Simulation summary

Sr3Ag2Mg2P4 (P-3m1), +1% biaxial strain in the (10-10) plane | hybrid DFT (HSE06) | calculated direct gap E_g,dir 1.184 eV | strain energy 1.697 meV per atom | average in-plane stress (σ_xx + σ_yy)/2 (tensile > 0) 1.145 GPa
GaAl2BN4 (I-42m), at 9 GPa | LC-ωPBE | calculated direct gap E_g,dir 9.541 eV
LuSbO4 (I41/a), on the lattice of LaSbO4 | AM05 | calculated direct gap E_g,dir 1.942 eV
AgSnGaF6 (P312), at 15 GPa | DFT (r2SCAN) | calculated direct gap E_g,dir 2.677 eV
Sn7S2Se2Te3 (C2/m), on the lattice of Pb7S2Se2Te3 | hybrid DFT (HSE06) | calculated direct gap E_g,dir 0.239 eV
half-Heusler TiPtGe (F-43m), +3% biaxial strain in the (110) plane | SCAN+rVV10 | calculated direct gap E_g,dir 1.742 eV
Ba2Nb2O7 (C2/m) | CAM-B3LYP | calculated direct gap E_g,dir 8.764 eV
Mg2LiInSe4 (Cm) | LDA+SOC | calculated direct gap E_g,dir 1.045 eV
HfSn2S3Se3 (R3), on the lattice of TiSn2S3Se3 | HISS | calculated direct gap E_g,dir 1.897 eV
CdHgSTe (Pmm2), +1.6% biaxial strain in the (001) plane, other dimensions held | hybrid DFT (HSE06) | calculated direct gap E_g,dir 0.256 eV
K2HOCl (P21/m), +2% uniaxial strain along [001], other dimensions held | sX-LDA | calculated direct gap E_g,dir 4.975 eV
GaAl4N2P3 (I-4m2), -1.2% biaxial strain in the (001) plane | hybrid DFT (HSE06) | calculated direct gap E_g,dir 0.488 eV
NaMg2AlS4 (I-42m) | DFT (r2SCAN) | calculated direct gap E_g,dir 4.139 eV
SrBeAsH (P3m1) | HLE16 | calculated direct gap E_g,dir 2.806 eV
Mg3HgO4 (C2/m) | DFT (LDA) | calculated direct gap E_g,dir 1.139 eV
Ga2AlTe3 (C2/m), -1.2% uniaxial strain along [010] | r2SCAN0 | calculated direct gap E_g,dir 2.870 eV
CdSiP2 chalcopyrite, +1% uniaxial strain along [100] | DD-PBE0 | calculated direct gap E_g,dir 1.866 eV; vs measured: unstrained CdSiP2 (I-42d): smallest direct gap = 2.71 eV (300 K, reflectance spectra)
WAlO4 (C2/m), +3% shear strain between [100] and [010] | vdW-DF3-opt2 | calculated direct gap E_g,dir 1.182 eV
K2AcLaS4 (P2/m) | hybrid DFT (HSE06) | calculated direct gap E_g,dir 3.657 eV | directionally averaged hole effective mass (harmonic mean) 0.764 m_e
B2AsSb (P-4m2), -0.75% uniaxial strain along [001] | DD-r2SCANH | calculated direct gap E_g,dir 1.431 eV
Na2AuBr (Fm-3m) | HSEsol | calculated direct gap E_g,dir 1.542 eV | directionally averaged hole effective mass (harmonic mean) 0.315 m_e
Hf4PdPt3Ge4 (P-43m) | hybrid DFT (HSE06) | calculated direct gap E_g,dir 1.193 eV
Sn3S2Se4 (P-3m1) | optB88-vdW | calculated direct gap E_g,dir 1.071 eV
Cs2TiSe3 (Cmcm) | hybrid DFT (HSE06) | calculated direct gap E_g,dir 1.854 eV
cinnabar (HgS) (P3221), +1.5% uniaxial strain along [0001], other dimensions held | DD-r2SCANH | calculated direct gap E_g,dir 2.456 eV; vs measured: unstrained HgS (cinnabar (alpha), P3121): band gap = 2.1 eV (direct)
Mg6BeSe3Te4 (R3m) | r2SCAN-L | calculated direct gap E_g,dir 2.284 eV
Rb2PoI6 (I4/m) | hybrid DFT (HSE06) | calculated direct gap E_g,dir 2.838 eV
Kr (P63/mmc), at 3 GPa | HSE06+D3 | calculated direct gap E_g,dir 8.931 eV; vs measured: Kr (solid, Fm-3m) at ambient pressure: band gap = 11.61 eV
Hf3N4 (Fd-3m) | hybrid DFT (HSE06) | calculated direct gap E_g,dir 2.108 eV; vs measured: Hf3N4 (cubic (c-Hf3N4), I-43d): band gap = 1.8 eV
Ca2LaNbO6 (R3), at 16 GPa | hybrid DFT (HSE06) | calculated direct gap E_g,dir 5.523 eV
epsilon-InSe (P-6m2), +1.5% uniaxial strain along [11-20], other dimensions held | r2SCAN+rVV10 | calculated direct gap E_g,dir 0.681 eV; vs measured: unstrained InSe (P-6m2): band gap = 1.31 eV (4 K, near-band-edge photoluminescence peak)
BAs (R-3m) | B3PW91 | calculated direct gap E_g,dir 3.251 eV; vs measured: BAs (F-43m): smallest direct gap = 4.12 eV (298 K, ellipsometry)